First-principles data

DFT-HSE06 gives ordered Rb0.6Li0.4I(0 1 0) surface (#71) (film 12.2 angstroms in thickness) a surface energy per unit area of 0.07 J m-2.

DFT-HSE06 gives Ca2Pb4Te2Se3S (#47) a theoretical bandgap energy of 1.36 eV.

DFT-r2SCAN predicts that TaNb2WMo4 (#10) has a density of 11.81 g/cm3, an average nearest-neighbour interatomic distance of 2.746 Å, a lattice parameter a of 2.788 Å, a b of 8.987 Å, a lattice parameter c of 5.322 Å and a lattice parameter β (conventional cell) of 99.67 °.

DFT-HSE06 predicts that Al2Si2O7(0 1 0) surface (#12) (film 12.2 angstroms in thickness) has an average nearest-neighbour interatomic distance of 1.662 Å, a film thickness t from the outermost nuclear positions of 10.86 Å and a shortest interatomic contact of 1.599 Å.

DFT-r2SCAN predicts that Ca2SnO4(1 0 0) surface (#55) (film 14.3 angstroms in thickness) has an ionization potential of 5.79 eV.

DFT-HSE06 predicts that Al8P5BiAs2 (#6) has an E_mix (ref. Al8P5As3 and Al8P5Bi3, both Pm) of 9.662 meV atom⁻¹.

DFT-PBEsol predicts that an Ag-for-Cd substitution (site 2 of 2) in Cd2InAl3O8 (#8) (1 out of 4) has a cell spin magnetic moment of 1 μ_B and a maximum local spin moment of 0.286 μ_B.

DFT (LDA) predicts that VSn2PtS7Te (#8) (remark: doubtful: it includes the strain energy of another functional's geometry) has a ΔHf of -0.48 eV/atom.

DFT-r2SCAN gives W4Mn5Cr3Ge2Si2 (#42) a ΔHf of 0.12 eV/atom.

DFT-HSE06 predicts that a Hg-for-Cu substitution in Cu3N (#221) (1 out of 24) has a theoretical occupied-unoccupied gap of 0.000 eV.

r²SCAN+SOC predicts that SrIrCuZn(11-20) surface (#160) (film 6.4 angstroms in thickness) has a surface energy per unit area of 1.16 J m-2.

r²SCAN+D3(BJ)-ATM gives ordered Hg0.5Zn0.5S(0 1 0) surface (#26) (film 20.7 angstroms in thickness) an electron affinity χ of 4.66 eV.

PBEsol+DMFT gives MnCO3 (P2/c) (remark: not the ground state) a largest paramagnetic-state d-shell local moment at long times of 4.861 μ_B and an instantaneous d-shell moment (maximum over sites) of 4.875 μ_B.

DFT-PBEsol predicts that Ru3CuAl8 (Immm) has a lowest zone-centre optic mode frequency (negative when imaginary) of 68.83 cm-1.

DFT-PBEsol predicts that a neutral Na-on-Bi antisite in Na2AcBiSe4 (P2/m) (32-atom cell) (remark: doubtful) has a cell spin magnetic moment of 0.236 μ_B and a maximum local spin moment of 0.031 μ_B.

HSE06+D3(BJ) gives a sheet of V2CrS6 (C2/m) (2 layers) (remark: doubtful: the cells may differ in a second way, such as a distortion that only some of them made, so their differences needn't come from the stated change) a maximum local spin moment of 2.745 μ_B.

DFT (LDA) predicts that Ca2GeS4(0 0 1) surface (#70) (film 11.3 angstroms in thickness) has a theoretical bandgap energy of 2.01 eV.

DFT-PBEsol predicts that K2Hf2BrCl5 (#38) has a volume of 26.0 Å³ per atom.

DFT-PBEsol predicts that a Bi-for-Sb substitution in ordered LaAs0.5Sb0.5 (#166) (1 out of 7) has a substitutional energy of 0.41 eV.

DFT-HSE06 predicts that Mg2Au (#62) has a density of states N(E) averaged over approximately EF ± 0.4 eV of 0.288 states/eV per atom.

LAK gives a Pb-for-Ge substitution in L21 FeCo2Ge (25% Pb doping) a density of states N(E) averaged over approximately EF ± 0.4 eV of 0.195 states/eV per atom, a spin polarisation in the vicinity of the Fermi level of 51.22 %, a cell spin magnetic moment of 24 μ_B and a maximum local spin moment of 3.175 μ_B.

vdW-DF2 predicts that La2Rh2Pd(1 0 0) surface (#71) (film 9.1 angstroms in thickness) has a density of states N(E) averaged over approximately EF ± 0.2 eV of 0.675 states/eV per atom.

PET-MAD-S 1.6 (machine-learned potential) gives a Pb-for-In substitution in SrAu2In (#166) (1 out of 8) a substitutional energy of 0.53 eV.

DFT-PBEsol gives Ag3TeSe2SF (#8) a ΔHf of -0.25 eV/atom.

DFT (LDA) gives ScGaAl(0 0 1) surface (#62) (film 7.9 angstroms in thickness) a density of states N(E) averaged over approximately EF ± 0.2 eV of 0.658 states/eV per atom.

DFT-r2SCAN gives a neutral Pt monovacancy (site 2 of 4) in Hf2Pt9Ga (#123) (periodic cell with 24 atoms) a density of states N(E) averaged over approximately EF ± 0.4 eV of 0.367 states/eV per atom.

DFT-HSE06 predicts that LaIrRhSb2(1 0 0) surface (#129) (film 4.6 angstroms in thickness) (remark: doubtful: it includes the strain energy of another functional's geometry) has a surface energy per unit area of 0.79 J m-2.

r²SCAN+rVV10 predicts that a sheet of 1T-TiTe2 (#164) (1 monolayer) has a theoretical bandgap energy of 0.00 eV. Experiment gives bulk TiTe2 (P-3m1) a band gap of 0 eV (metallic, no gap).

DFT-r2SCAN predicts that Mn2CuAs2O8(0 0 1) surface (#2) (film 12.3 angstroms in thickness) has an electron affinity χ of 5.68 eV.

DFT-r2SCAN gives a Ge-for-Ga substitution in L21 FeCo2Ga (1 out of 8) a substitutional energy of 0.00 eV.

DFT-HSE06 gives the (10-10) surface of BaIrRh2In4 (R-3m) (6.5 Å film) an E_vac − EF of 3.62 eV.

DFT-PBEsol predicts that Ba2P(0 0 1) surface (#227) (film 13.1 angstroms in thickness) has a surface energy per unit area of 0.32 J m-2.